Computed values

GW (G0W0 from PBE) predicts that PbS (lead(II) sulfide) (#63) has a theoretical band gap of 1.40 eV. Measurements on PbS (phase not stated) find a band gap of 0.41 eV (bulk value). HSE06@PBE predicts that Cd2 Mg1 Te3 (#156) (ε_[11-20] = +1.2%, uniaxial) has a theoretical band gap of 1.76 eV. PBEsol gives Al4 As2 Ga3 P5 (#160) a theoretical band gap of 0.83 eV. MS2 gives D022 TaGa₃ (-1% (001) biaxial strain) a theoretical band gap of 0.00 eV. r2SCAN gives Cu2 O4 Sn1 Zn1 (#164) (pressure: 8 GPa) a theoretical band gap of 0.00 eV. HSE06@PBE predicts that a two-dimensional (2D) nanosheet of Pt3 S5 Se1 has a theoretical band gap of 2.58 eV. revPBE gives In2Sc4BN7 (Imm2) a theoretical band gap of 0.44 eV. PBEsol+SOC predicts that ordered Ge₀.₈₇₅Sn₀.₁₂₅ (#156) (+1.5% (0001) biaxial strain) has a theoretical band gap of 0.00 eV. In experiments on Ge0.875Sn0.125 (alloy, Fd-3m), the band gap is 0.46 eV (film, 295 K, photoluminescence peak). PBE gives O6 Pb2 Sn1 Zr1 (#99) a theoretical band gap of 2.35 eV. HSE06@PBE predicts that Cd1 Cs2 O3 Zn1 (#7) has a theoretical band gap of 2.53 eV. r2SCAN gives orthorhombic ZnGeN2 (Pna21) (-1% biaxial strain in the (001) plane) a theoretical band gap of 2.15 eV. When unstrained ZnGeN2 (Pna21) is measured, the band gap is 3.2 eV (powder, diffuse reflectance at room temperature). PBE0 predicts that B3 aluminum phosphide has a theoretical band gap of 2.98 eV. Experiment gives AlP (F-43m) a band gap of 2.45 eV (300 K, indirect absorption edge). rev-vdW-DF2 predicts that Ga2 Pb2 S5 (#164) has a theoretical band gap of 0.00 eV. r2SCAN gives Cl1 O3 Rb1 (#160) a theoretical band gap of 5.84 eV. GW (G0W0 from PBE) predicts that 3C-SiC (F-43m) (-1% biaxial strain in the (001) plane) has a theoretical band gap of 2.14 eV. As measured, unstrained SiC (β (cubic, diamond-type), F-43m) has a band gap of 2.2 eV. r2SCANh predicts that GaAl4As5 (R3m) (+2.4% uniaxial strain along [0001]) has a theoretical band gap of 2.10 eV. GLLB-SC predicts that layered lithium niobite (+0.5% (0001) biaxial strain) has a theoretical band gap of 2.30 eV. LDA gives Co3 Ni2 Si10 (#166) (ε_[1-100] = -1%, uniaxial) a theoretical band gap of 0.00 eV. GW (G0W0 from PBE) gives ordered Si₀.₅Ge₀.₅ (#187) (-0.5% (10-10) biaxial strain) a theoretical band gap of 0.78 eV. As measured, Si0.5Ge0.5 (alloy, amorphous) has an optical gap of 1.43 eV (film, hydrogenated a-Si,Ge:H, about 50 at.% Ge, magnetron sputtered, Tauc plot). HSE06 gives ordered PbSe₀.₅Te₀.₅ (#166) (constrained to the Sn₂SeTe lattice) a theoretical band gap of 0.63 eV. Measurements on unstrained PbSe0.5Te0.5 (alloy, Fm-3m) find a band gap of 0.3 eV (300 K, optical gap). PBE+D3 predicts that Se (selenium) (#152) (-2.4% (0001) biaxial strain) has a theoretical band gap of 0.33 eV. In the lab, unstrained Se (gray, helical chains, P3121) shows a band gap of 1.84 eV. HSE06 gives Ge3 Sc2 Se3 Te3 (#12) a theoretical band gap of 0.85 eV. PBEsol gives Cs4 P2 S5 (#8) (constrained to the Cs₄V₂S₅ lattice) a theoretical band gap of 1.94 eV. RPBE gives SnGeO4 (Cmmm) (+1.5% shear strain between [100] and [001]) a theoretical band gap of 0.48 eV.